Computed values

LDA gives NaTl-type LiCd in Fd-3m, #227 an electronic DOS in a window of about ±0.2 eV centered on the Fermi energy of 0.341 states/eV per atom and a ⟨vF⟩ of 9.996 10⁵ m/s.

rev-vdW-DF2 gives Ga2SbCl in P-6m2 an electronic DOS in a window of about ±0.2 eV centered on the Fermi energy of 0.260 states/eV per atom.

PBE predicts that HfNi3Si2Ge2 in Pm (at 3 GPa) has an electronic DOS in a window of about ±0.2 eV centered on the Fermi energy of 0.465 states/eV per atom.

TPSS predicts that Co3Ni3Cd2C2 in P4mm, #99 has an electronic DOS in a window of about ±0.2 eV centered on the Fermi energy of 0.748 states/eV per atom, a near-EF spin polarization of 22.94 % and a maximum local spin moment of 0.691 μ_B.

LDA gives Pb3Si in R3m, #160 an electronic DOS in a window of about ±0.2 eV centered on the Fermi energy of 0.262 states/eV per atom, a ⟨vF⟩ of 6.113 10⁵ m/s, a Hill shear modulus of 17.83 GPa, an E_VRH of 46.90 GPa, an elastic constant C11 of 66.77 GPa and an elastic constant C12 of 29.96 GPa.

vdW-DF-C09 predicts that Heusler LiIrGa2 ((001)-plane biaxial strain: -1.5%) has an electronic DOS in a window of about ±0.2 eV centered on the Fermi energy of 0.394 states/eV per atom and a ⟨vF⟩ of 8.027 10⁵ m/s.

PBE gives TaNbN2 in P-6m2, #187 (uniaxial [1-100] strain of +2.4%) an electronic DOS in a window of about ±0.2 eV centered on the Fermi energy of 0.068 states/eV per atom, a strain energy of 10.06 meV atom⁻¹ and a uniaxial stress (tension positive) of 12.19 GPa.

PBE+D3(BJ) gives TiReS2Te2 in P-6m2, #187 an electronic DOS in a window of about ±0.2 eV centered on the Fermi energy of 0.703 states/eV per atom, a near-EF spin polarization of 25.71 % and a maximum local spin moment of 0.394 μ_B.

vdW-DF2 predicts that LaCu3Pt2 in P6/mmm (-0.8% uniaxial strain along [1-100]) has an electronic DOS in a window of about ±0.2 eV centered on the Fermi energy of 0.263 states/eV per atom.

PBEsol gives C49 TiSi2 in Cmcm an electronic DOS in a window of about ±0.2 eV centered on the Fermi energy of 0.263 states/eV per atom, a direction-averaged ωp of 3.373 eV, a product of resistivity and electron mean free path, averaged over directions of 21.23 10⁻¹⁶ Ω m² and a ΔE relative to Fddd of -1.96 meV atom⁻¹. Measurements on TiSi2 (Fddd) find a plasma energy of 4.2 eV (optical).

PBEsol predicts that palladium (Pd) has an electronic DOS in a window of about ±0.2 eV centered on the Fermi energy of 2.144 states/eV per atom and a ⟨vF⟩ of 2.951 10⁵ m/s.

LDA predicts that B1 zirconium mononitride has an electronic DOS in a window of about ±0.2 eV centered on the Fermi energy of 0.319 states/eV per atom, a ⟨vF⟩ of 10.53 10⁵ m/s, a Hill shear modulus of 170.4 GPa, an E_VRH of 426.1 GPa, an elastic constant C11 of 625.5 GPa and an elastic constant C12 of 114.0 GPa. When ZrN (Fm-3m) is measured, the shear modulus is 157 GPa (cubic rocksalt), the Young's modulus is 510 GPa (fcc), the C11 is 471 GPa (rock salt) and the C12 is 88 GPa (295 K, neutron scattering).

PBE gives GeTaCSn in P3m1 (at 12 GPa) an electronic DOS in a window of about ±0.2 eV centered on the Fermi energy of 0.633 states/eV per atom.

PBEsol predicts that epsilon-Hf3N2 (uniaxial [0001] strain of +1%) has an electronic DOS in a window of about ±0.2 eV centered on the Fermi energy of 0.330 states/eV per atom.

PBE predicts that TiNbRuAl in F-43m, #216 (under 7.5 GPa) has an electronic DOS in a window of about ±0.2 eV centered on the Fermi energy of 1.257 states/eV per atom and a ⟨vF⟩ of 2.548 10⁵ m/s.

LDA predicts that rock-salt SnSb in Fm-3m has an electronic DOS in a window of about ±0.2 eV centered on the Fermi energy of 0.440 states/eV per atom and a ⟨vF⟩ of 13.74 10⁵ m/s.

PBEsol gives PtNi3SiGe3 in Pm, #6 ((001)-plane biaxial strain: -0.8%) an electronic DOS in a window of about ±0.2 eV centered on the Fermi energy of 0.322 states/eV per atom, a strain energy of 1.373 meV atom⁻¹ and a mean in-plane stress (negative in compression) of -1.965 GPa.

WC predicts that NiRu in P4/mmm (on the lattice of NiFe) has an electronic DOS in a window of about ±0.2 eV centered on the Fermi energy of 1.249 states/eV per atom, a ⟨vF⟩ of 3.955 10⁵ m/s and a maximum local spin moment of 0.000 μ_B.

revPBE+D3(BJ) gives SrAl4 in I4/mmm, #139 (uniaxial [001] strain of -3%) an electronic DOS in a window of about ±0.2 eV centered on the Fermi energy of 0.244 states/eV per atom, a strain energy of 7.441 meV atom⁻¹ and a uniaxial stress (tension positive) of -3.699 GPa.

PBEsol gives HfV in P-6m2, #187 (under 20 GPa) an electronic DOS in a window of about ±0.2 eV centered on the Fermi energy of 1.708 states/eV per atom, a ⟨vF⟩ of 2.335 10⁵ m/s and a maximum local spin moment of 0.000 μ_B.

WC predicts that Sr2PbNbO6 in P4/mmm, #123 has an electronic DOS in a window of about ±0.2 eV centered on the Fermi energy of 0.085 states/eV per atom, an elastic constant C11 of 282.1 GPa, an elastic constant C12 of 64.30 GPa, an elastic constant C13 of 48.98 GPa, an elastic constant C33 of 242.9 GPa and an elastic constant C44 of -80.22 GPa.

PBEsol predicts that RhPd in P4/mmm, #123 (uniaxial [110] strain of -1.2%) has an electronic DOS in a window of about ±0.2 eV centered on the Fermi energy of 1.789 states/eV per atom, a ⟨vF⟩ of 3.542 10⁵ m/s, a strain energy of 1.522 meV atom⁻¹ and a uniaxial stress (tension positive) of -2.441 GPa.

LAK gives Ta2VSi6 in C222, #21 an electronic DOS in a window of about ±0.2 eV centered on the Fermi energy of 0.374 states/eV per atom.

PBEsol predicts that SiSn in R3m, #160 ([1-100], [11-20] shear strain component = +5.4%) has an electronic DOS in a window of about ±0.2 eV centered on the Fermi energy of 0.107 states/eV per atom and a τ_shear of 1.653 GPa.